DFT results

DFT (PBEsol) gives In3GaAl2N6 (P3m1) (P3m1 order with 12% unlike pairs) a volumetric mass density of 5.846 g/cc, a mean NN distance of 1.979 Å, a length of lattice vector a of 3.327 Å and a unit-cell parameter c of 32.73 Å.

When MnGa4 (Im-3m) is measured, a = 5.596 Å (cubic PtHg4 type, 300 K, powder X-ray diffraction). DFT (PBEsol) gives MnGa4 (Im-3m) a length of lattice vector a of 5.536 Å, a volumetric mass density of 6.535 g/cc and a mean NN distance of 2.397 Å.

GFN1-xTB (tight binding) predicts that B2NP (P-6m2) (at 4.5 GPa) (remark: doubtful: it relaxed to a cell whose proportions differ from the given one's by over 8%) has an electron effective mass m* of 0.62 m_0.

DFT (r2SCAN) predicts that MgZnO₂ (P3m1) (-1% (101̄0) biaxial strain) has a mh* (harmonic average over directions) of 1.308 m_0, an E_strain of 2.156 meV per atom and a half-trace of the in-plane stress tensor (compression negative) of -3.706 GPa.